Computed values

1. In$_{3}$NAs$_{2}$ (P3m1), (11$\bar{2}$0) facet, t$_{film}$ = 8.1 Å: r2SCAN+D3(BJ) calculated direct gap E$_{g}$,dir 0.760 eV
2. rutile SnO2 (P42/mnm), (100) surface, 12.0 Å film: PW91 calculated direct gap E$_{g}$,dir 0.893 eV [observed: bulk SnO2 (P42/mnm): band gap = 3.5 eV (approximate)]
3. MgZnO2 (R3m), (11-20) surface, 9.8 Å film: PBE0@PBE calculated direct gap E$_{g}$,dir 4.389 eV [observed: MgZnO2 (alloy, P63mc): band gap = 4.5 eV (film)]
4. In$_{2}$AlSb$_{3}$ (I$\bar{4}$m2), (100) facet, t$_{film}$ = 9.2 Å: HSE06@PBE calculated direct gap E$_{g}$,dir 1.361 eV
5. ε-InSe, atomically thin sheet, 1-layer slab: HSE06@PBE calculated direct gap E$_{g}$,dir 2.374 eV [observed: InSe (P-6m2): optical gap = 1.9 eV (film, 2 layers, 300 K, photoluminescence)]
6. diamond cubic Si (Fd-3m): r²SCAN calculated direct gap E$_{g}$,dir 2.747 eV [observed: smallest direct gap = 3.4 eV (diamond, approximate)]
7. K$_{4}$ZnP$_{2}$ (R$\bar{3}$m), (11$\bar{2}$0) facet, t$_{film}$ = 8.5 Å: HSE06@PBE calculated direct gap E$_{g}$,dir 0.865 eV
8. SnGeBr$_{2}$I$_{2}$ (P2/m), atomically thin sheet, 1-layer slab: HSE06@PBE calculated direct gap E$_{g}$,dir 2.821 eV
9. PAsO$_{4}$ (Pnma): HSE06@PBE calculated direct gap E$_{g}$,dir 6.511 eV
10. SnMgO$_{2}$ (Aem2), atomically thin sheet, thickness of 3 layers: HSE06@PBE calculated direct gap E$_{g}$,dir 2.580 eV
11. β-NaS (P6$_{3}$/mmc), (11$\bar{2}$0) facet, t$_{film}$ = 11.1 Å: HSE calculated direct gap E$_{g}$,dir 2.419 eV
12. BiP (R3m), (11-20) surface, 6.1 Å film: SCAN (remark: doubtful) calculated direct gap E$_{g}$,dir 0.397 eV